How well do first-principles methods describe Li2C6H2O4·2H2O (C2/m)?

Volume
- expt.: 9.07 Å³/atom (273 K, diffraction)
- expt.: 9.11 Å³/atom (293 K, diffraction)
- calculated, r2SCAN+rVV10: 8.72 Å³/atom
- calculated, r²SCAN: 8.97 Å³/atom